Calculated properties

1. Pb3Hf2O7 (I4/mmm): SevenNet-l3i5 (machine-learned potential) formation enthalpy -2.27 eV atom⁻¹
2. CoZnO$_2$ (Cm), -1% equibiaxial strain in (001): BLYP calculated bandgap energy 0.00 eV
3. scandium(III) oxide (R$\bar{3}$c), [0001] axis strained uniaxially by +1%: CHGNet 0.3.0 (machine-learned potential) mean atomic volume 12.0 Å³/atom; vs measured: unstrained Sc2O3 (Ia-3): volume = 11.80 Å³/atom (diffraction)
4. cubic barium zirconium oxide (Pm$\bar{3}$m): LDA crystallographic density D$_x$ 6.426 g cm⁻³, mean nearest-neighbour distance 2.247 Å, cell length a 4.150 Å, mean Ba-site bond distance (CN = 12) 2.934 Å; vs measured: density = 6.26 g/cm³ (cubic, theoretical (X-ray) density), a = 4.19 Å